DFT results

- Ga1 Ge1 In1 Se3 in Fmm2, No. 42: PBEsol unit-cell edge length a 5.569 Å, b 5.585 Å, c 17.17 Å, mass density 6.144 g/cm^3, mean nearest-neighbour (NN) spacing 2.736 Å, mean nearest-neighbour (NN) distance of selenium for a coordination number of 5 2.782 Å
- Ge8 Pb1 Si3 in P3m1, No. 156: r2SCAN unit-cell edge length a 4.022 Å, c 20.01 Å, mass density 5.168 g/cm^3, mean nearest-neighbour (NN) spacing 2.445 Å, minimum distance from Si to its nearest neighbors 2.397 Å, largest Si–ligand distance in the first coordination shell 2.571 Å
- N2 S1 Zr2 in P$\bar{3}$m1, No. 164, -0.8% uniaxial strain parallel to [0001]: r2SCAN unit-cell edge length a 3.626 Å, c 6.387 Å, mass density 5.538 g/cm^3, mean nearest-neighbour (NN) spacing 2.276 Å, minimum distance from Zr to its nearest neighbors 2.140 Å, largest Zr–ligand distance in the first coordination shell 2.166 Å [lab value: unstrained N2 S1 Zr2 (P-3m1): a = 3.605, c = 6.421 Å (powder, diffraction)]
- Al5 As5 In1 P1 in Pmm2, No. 25, pressurized to 2 GPa: r2SCAN unit-cell edge length a 4.001 Å, b 4.009 Å, c 16.99 Å, mass density 3.992 g/cm^3, mean nearest-neighbour (NN) spacing 2.435 Å, minimum distance from P to its nearest neighbors 2.373 Å
- Cr3 Sb8 W1 in P422, No. 89, -1.2% isotropic strain within the (110) plane: r2SCAN unit-cell edge length a 6.606 Å, c 5.907 Å, mass density 8.465 g/cm^3, mean nearest-neighbour (NN) spacing 2.861 Å, minimum distance from Cr to its nearest neighbors 2.876 Å, largest Cr–ligand distance in the first coordination shell 2.973 Å
- InAlN2 in P3m1, at 2 GPa: r2SCAN unit-cell edge length a 3.295 Å, c 5.439 Å, mass density 5.514 g/cm^3, mean nearest-neighbour (NN) spacing 1.944 Å, minimum distance from Al to its nearest neighbors 1.853 Å, largest Al–ligand distance in the first coordination shell 1.978 Å
- Ba1 Ca1 Sr2 Te4 in P2/m, No. 10: r2SCAN unit-cell edge length a 8.236 Å, b 4.757 Å, c 8.242 Å, mass density 4.707 g/cm^3, mean nearest-neighbour (NN) spacing 3.335 Å, lattice parameter β (conventional cell) 109.4 degrees
- Mg6HgSe3Te4 in R3m: HSE06 unit-cell edge length a 4.430 Å, c 76.01 Å, mass density 4.217 g/cm^3, mean nearest-neighbour (NN) spacing 2.680 Å
- Ag1 As1 Cl6 Cs1 in C2, No. 5: r2SCAN unit-cell edge length a 7.078 Å, b 11.44 Å, c 7.542 Å, mass density 2.880 g/cm^3, mean nearest-neighbour (NN) spacing 2.515 Å, lattice parameter β (conventional cell) 93.98 degrees
- Au2 Nb1 in I4/mmm, No. 139: r2SCAN unit-cell edge length a 2.911 Å, c 12.35 Å, mass density 15.45 g/cm^3, mean nearest-neighbour (NN) spacing 2.874 Å
- beta-Ta$_{2}$H in C222, No. 21: r2SCAN unit-cell edge length a 3.427 Å, b 4.742 Å, c 4.763 Å, mass density 15.57 g/cm^3, mean nearest-neighbour (NN) spacing 1.929 Å [lab value: a = 3.359, c = 3.398 Å (β, pseudo-cubic cell, gamma 90.5 deg, on the paper's own axes)]
- Cd1 Se3 Te1 Zn3 in Pmm2, No. 25, +1.2% uniaxial strain parallel to [010]: HSE06 unit-cell edge length a 4.183 Å, b 4.234 Å, c 11.79 Å, mass density 5.351 g/cm^3, mean nearest-neighbour (NN) spacing 2.535 Å, minimum distance from Cd to its nearest neighbors 2.645 Å
- ordered Hg$_{0.5}$Cd$_{0.5}$Se in Pmc2$_{1}$, No. 26: r2SCAN unit-cell edge length a 4.360 Å, b 7.532 Å, c 7.118 Å, mass density 6.691 g/cm^3, mean nearest-neighbour (NN) spacing 2.660 Å
- Cu6 Ta1 V1 Zn4 in I4/mmm, No. 139, pressurized to 15 GPa: r2SCAN unit-cell edge length a 3.651 Å, c 21.25 Å, mass density 10.25 g/cm^3, mean nearest-neighbour (NN) spacing 2.509 Å, minimum distance from Cu to its nearest neighbors 2.494 Å, largest Cu–ligand distance in the first coordination shell 2.641 Å
- Cu4 Sc1 Ti1 Zr6 in I4mm, No. 107, -2.4% isotropic strain within the (001) plane: r2SCAN unit-cell edge length a 4.375 Å, c 23.00 Å, mass density 6.745 g/cm^3, mean nearest-neighbour (NN) spacing 2.801 Å, minimum distance from Sc to its nearest neighbors 2.689 Å, largest Sc–ligand distance in the first coordination shell 2.689 Å
- Ga1 In4 P4 Sb1 in Imm2, No. 44: HSE06 unit-cell edge length a 4.193 Å, b 4.195 Å, c 29.82 Å, mass density 4.905 g/cm^3, mean nearest-neighbour (NN) spacing 2.545 Å, minimum distance from Sb to its nearest neighbors 2.754 Å
- WAlO4 in P21/c: PBEsol unit-cell edge length a 5.394 Å, b 4.519 Å, c 5.474 Å, mass density 7.524 g/cm^3, mean nearest-neighbour (NN) spacing 1.915 Å, lattice parameter β (conventional cell) 114.6 degrees [lab value: WAlO4 (C2/m): density 7.69 g/cm³ (single crystal)]
- Cu3 Ni3 Sn2 in Fmmm, No. 69: r2SCAN unit-cell edge length a 7.309 Å, b 7.493 Å, c 7.708 Å, mass density 9.505 g/cm^3, mean nearest-neighbour (NN) spacing 2.617 Å, minimum distance from Cu to its nearest neighbors 2.617 Å
- Cd2 In1 Li1 Te4 in I$\bar{4}$2m, No. 121: HSE06 unit-cell edge length a 6.523 Å, c 12.88 Å, mass density 5.194 g/cm^3, mean nearest-neighbour (NN) spacing 2.789 Å, mean nearest-neighbour (NN) distance of tellurium for a coordination number of 4 2.813 Å
- Al1 B1 N2 in Pmc2$_{1}$, No. 26: r2SCAN unit-cell edge length a 2.825 Å, b 5.003 Å, c 4.554 Å, mass density 3.395 g/cm^3, mean nearest-neighbour (NN) spacing 1.659 Å, minimum distance from B to its nearest neighbors 1.558 Å
- RbCdBiI6 in P312, at 4.5 GPa: r2SCAN unit-cell edge length a 7.574 Å, c 6.973 Å, mass density 5.601 g/cm^3, mean nearest-neighbour (NN) spacing 2.973 Å, minimum distance from Cd to its nearest neighbors 2.918 Å, largest Cd–ligand distance in the first coordination shell 2.918 Å
- Cs5 K3 S2 Se2 in Cm, No. 8, +2.4% uniaxial strain parallel to [100]: r2SCAN unit-cell edge length a 19.34 Å, b 5.649 Å, c 9.791 Å, mass density 3.167 g/cm^3, mean nearest-neighbour (NN) spacing 3.431 Å, minimum distance from S to its nearest neighbors 3.313 Å
- MgPb2Sn3Te6 in C2/m: r2SCAN unit-cell edge length a 19.61 Å, b 4.512 Å, c 9.040 Å, mass density 6.654 g/cm^3, mean nearest-neighbour (NN) spacing 3.094 Å, lattice parameter β (conventional cell) 103.2 degrees
- As4 In2 Mg1 Sn1 in I$\bar{4}$2m, No. 121, +0.5% isotropic strain within the (001) plane: HSE06 unit-cell edge length a 6.131 Å, c 12.00 Å, mass density 4.950 g/cm^3, mean nearest-neighbour (NN) spacing 2.628 Å, minimum distance from Mg to its nearest neighbors 2.626 Å, largest Mg–ligand distance in the first coordination shell 2.626 Å
- Cu2 Sn1 Te3 in Cm, No. 8: r2SCAN unit-cell edge length a 7.484 Å, b 12.98 Å, c 4.363 Å, mass density 6.060 g/cm^3, mean nearest-neighbour (NN) spacing 2.610 Å, mean nearest-neighbour (NN) distance of tin for a coordination number of 4 2.825 Å [lab value: Cu2 Sn1 Te3 (cubic, F-43m): density 6.29 g/cm³ (X-ray density, X-ray diffraction)]
- Au1 Zr1 in P4/nmm, No. 129: r2SCAN unit-cell edge length a 3.540 Å, c 6.357 Å, mass density 12.01 g/cm^3, mean nearest-neighbour (NN) spacing 2.874 Å, mean nearest-neighbour (NN) distance of zirconium for a coordination number of 14 3.188 Å
- GaAl3Sb4 in Pmm2: r2SCAN unit-cell edge length a 4.362 Å, b 8.723 Å, c 6.165 Å, mass density 4.515 g/cm^3, mean nearest-neighbour (NN) spacing 2.667 Å, mean nearest-neighbour (NN) distance of aluminum for a coordination number of 4 2.673 Å
- Al2 N1 P1 in P4/mmm, No. 123: r2SCAN unit-cell edge length a 3.285 Å, c 4.601 Å, mass density 3.308 g/cm^3, mean nearest-neighbour (NN) spacing 2.300 Å, mean nearest-neighbour (NN) distance of aluminum for a coordination number of 6 2.316 Å
- Ag1 S1 in C2/m, No. 12: r2SCAN unit-cell edge length a 7.117 Å, b 3.613 Å, c 6.609 Å, mass density 5.957 g/cm^3, mean nearest-neighbour (NN) spacing 2.447 Å, mean nearest-neighbour (NN) distance of sulfur for a coordination number of 3 2.448 Å
- Ag5 Ba1 in P6/mmm, No. 191: r2SCAN unit-cell edge length a 5.870 Å, c 4.567 Å, mass density 8.245 g/cm^3, mean nearest-neighbour (NN) spacing 2.934 Å [lab value: a = 5.803, c = 4.612 Å (diffraction)]
- Cs1 F1 Hg1 in P4/nmm, No. 129: r2SCAN unit-cell edge length a 4.194 Å, c 10.08 Å, mass density 6.604 g/cm^3, mean nearest-neighbour (NN) spacing 2.935 Å
- B2 N1 P1 in P$\bar{4}$m2, No. 115, +1.6% isotropic strain within the (001) plane: PBEsol unit-cell edge length a 2.932 Å, c 4.103 Å, mass density 3.135 g/cm^3, mean nearest-neighbour (NN) spacing 1.744 Å, minimum distance from N to its nearest neighbors 1.694 Å, largest N–ligand distance in the first coordination shell 1.694 Å